When TlCu2TaS4 (Ama2) is calculated with DFT (r2SCAN), the volume per atom is 24 Å3/atom. As measured, TlCu2TaS4 (Ama2) has a volume of 23.07 Å³/atom (diffraction).